Formula & Space group & System & Theory & Remark & Result & measured \\
\hline
RuGaO$_4$ & P2$_1$/c & - & r2SCAN meta-GGA & - & site magnetic moment (max.) 1.40 μ_B; net magnetization 0.00 T; E(lowest non-FM order) − E(FM) -157 meV per magnetic atom & - \\
MnTlCl$_3$ & Pnma & - & a study of an altermagnet's splitting in HSE06 (with r2SCAN+U+rVV10's k-mesh correction) & from a coarse k-mesh & average altermagnetic spin splitting (HSE06) 0.013 eV & - \\
Be$_4$Ni$_5$P & P4/m & - & r2SCAN meta-GGA & - & theoretical density 6.52 g/cm3; cohesive energy per atom 4.59 eV/atom; total density of states (TDOS) at E$_F$ 0.50 per eV per atom & - \\
ScCrV2O6 & R3 & start: r²SCAN & G0W0@r2SCAN & - & r2SCAN+G0W0 band gap 1.11 eV; minimum spin-conserving direct band gap (r2SCAN+G0W0) 1.11 eV; spin splitting of the conduction band edge (r2SCAN+G0W0) 0.00 eV; valence band edge spin splitting (G0W0 on r2SCAN) 0.00 eV & - \\
PtCs$_2$As$_2$ & Cmcm & - & r2SCAN meta-GGA & - & magnetic moment 0.00 Bohr magnetons per atom & - \\
Al$_3$InP$_4$ & Pm & - & HSE06 hybrid DFT & - & mean atomic volume 21.7 Å³ per atom & - \\
Na$_3$SrS$_2$O$_8$F & Fmm2 & - & DFT (PBEsol) & - & formation energy -2.14 eV/atom & - \\
Be$_5$MgSiC$_4$ & R3m & - & r2SCAN meta-GGA & - & formation energy -0.12 eV/atom & - \\
NiCs$_3$S$_3$ & C2/m & - & r2SCAN meta-GGA & - & theoretical density 3.83 g/cm3; formation energy with respect to competing phases 39 meV per atom; cohesive energy per atom 3.25 eV/atom & - \\
BiSeI & Pnma & - & an optimally tuned hybrid (PBE-based, with a spin-orbit correction) & - & min. direct gap minus E$_g$ (optimally tuned hybrid DFT) 0.06 eV & - \\
MgTl$_2$F$_4$ & I4/mmm & - & HSE06 hybrid DFT & - & calculated energy band gap 4.70 eV & - \\
Tl$_4$TeO$_3$ & P$\bar{1}$ & - & r2SCAN+rVV10 & - & formation energy -0.80 eV/atom & - \\
Na$_2$B$_4$O$_{10}$C$_2$ & P1 & - & r2SCAN meta-GGA & - & magnetic moment 0.00 Bohr magnetons per atom & - \\
AlSc$_3$O$_6$ & R3 & - & r2SCANh & - & formation energy -3.69 eV/atom & - \\
Sn$_2$KCsI$_6$ & R3 & - & r2SCAN+rVV10 & - & mean atomic volume 45.4 Å³ per atom & - \\
RbSrCl3 & P4/mmm & - & r2SCAN+rVV10 & - & magnetic moment 0.00 Bohr magnetons per atom & - \\
Hg3IBr5 & Cc & - & r2SCAN, on the structure from r2SCAN+rVV10 & - & ε$_∞$ (r2SCAN) 4.32 & - \\
Mn$_2$NiSbO$_6$ & P1 & - & r2SCAN+U & - & site magnetic moment (max.) 4.08 μ_B; net magnetization 0.75 T; E(lowest non-FM order) − E(FM) -21 meV per magnetic atom & - \\
infinite-layer CuSrO$_2$ & P4/mmm & - & r2SCAN meta-GGA & - & mean atomic volume 13.2 Å³ per atom & - \\
AcNaCl$_4$ & I4$_1$/a & - & DFT (PBE) & - & formation energy -2.30 eV/atom & - \\
NbMnPb$_2$O$_6$ & Cm & - & r2SCAN+U & - & theoretical density 8.34 g/cm3; formation energy with respect to competing phases 42 meV per atom & - \\
AlSrSiH & P3m1 & - & HSE06 hybrid DFT & - & calculated direct band gap 1.73 eV & - \\
Be$_2$LuCN & P3m1 & - & G0W0 with spin-orbit coupling & - & calculated energy band gap 1.47 eV & - \\
W3Cr3B2C & P-62m & - & DFT (PBE) & - & magnetic moment 0.00 Bohr magnetons per atom & - \\
Hf$_2$EuRbO$_6$ & P$\bar{3}$1m & - & the Hubbard-I limit (on PBEsol, with multiplets scaled to measurement) & - & charge transfer energy Δ$_{CT}$ from the occupied bands to the 4f shell 3.1 eV; Hubbard-I lanthanide valency 3 & - \\
BiYTeS$_2$ & P3m1 & - & r2SCAN+rVV10 & - & mean atomic volume 28.3 Å³ per atom & - \\
FeKF$_4$ & Cmcm & - & r2SCAN+U fit to orders, Monte Carlo & - & T_N (fit to magnetic configurations) 152 K & Néel temperature = 137 K \\
Fe$_2$ThB$_2$ & Fddd & - & r2SCAN meta-GGA & - & magnetic moment 0.00 Bohr magnetons per atom & - \\
Ca$_2$LaO$_6$As & Cmc2$_1$ & - & r2SCAN meta-GGA & - & mean atomic volume 14.7 Å³ per atom & - \\
ScB$_2$C$_2$ & Pbam & - & DFT (PBE) & - & formation energy -0.46 eV/atom & - \\
ZrGe & Pnma & - & r2SCAN meta-GGA & - & shear modulus 75.8 GPa; Young modulus 191 GPa & - \\
ordered Ba$_{0.5}$Sr$_{0.5}$TiN$_{2}$ & #99 & - & r2SCAN meta-GGA & - & mean atomic volume 15.3 Å³ per atom & - \\